Within rev-vdW-DF2, SiP [R3m] (+1% uniaxial strain along [1-100]) is found to have a strain energy of 1.008 meV atom⁻¹ and a uniaxial stress (tension positive) of 1.586 GPa.

AlZn3Y2 [Cm] was studied in r2SCAN+SOC, where its E_f equals -0.50 eV atom⁻¹.

BeO [F-43m] was studied in SevenNet-0 (machine-learned potential), where its volume equals 7.0 A^3/atom. When BeO (P63mc) is measured, the volume is 6.90 Å³/atom (diffraction).

Within TASK, SbGaSe2Te [Cm] is found to have a calculated direct band gap of 0.798 eV.